First-principles data

Compound, Symmetry, Case, Theory, Remark, Result, measured
TiSSe, P2/m, on the lattice of HfSSe, GGA-PBE, doubtful, density of states within about 0.2 eV of the Fermi level 0.175 states/eV per atom, -
K2HgNiF6, #225, -, r²SCAN, -, largest spin moment on one atom 1.730 μB, -
cubic double perovskite Sr2ZnWO6, -, -, GGA-PBE, -, lattice constant a 8.042 Å; density 6.646 g/cm³; mean distance to the nearest neighbour 2.130 Å; shortest distance from O to its first shell of neighbours 1.931 Å; longest distance from O to its first shell of neighbours 2.090 Å, a = 7.956 Å (diffraction)
Al3N2P, #156, constrained to the Ga3N2P lattice, LAK, -, calculated band gap 0.0 eV, -
Cd4SeTe3, #156, (0001) in-plane biaxial strain of -1%, PBE0@PBE, -, calculated band gap 1.7 eV, -
beta-Sn, #141, P = 3 GPa, GGA-PBEsol, -, "density of states within about 0.2 eV of the Fermi level 0.440 states/eV per atom; mean Fermi velocity 13.38 10⁵ m/s; Drude plasma energy (mean over directions) 9.441 eV; Drude plasma energy (in the basal plane) 9.688 eV; Drude plasma energy (along c) 8.924 eV; resistivity times mean free path, ρλ (mean over directions) 7.998 10⁻¹⁶ Ω m²", -
RuVSi4, P4/mmm, -, SevenNet-0 (machine-learned potential), -, formation energy -0.3 eV/atom, -
BaSrTi2O6, Fm-3m, +1% uniaxial strain along [110], r²SCAN, -, mean electron effective mass 0.62 m_e, -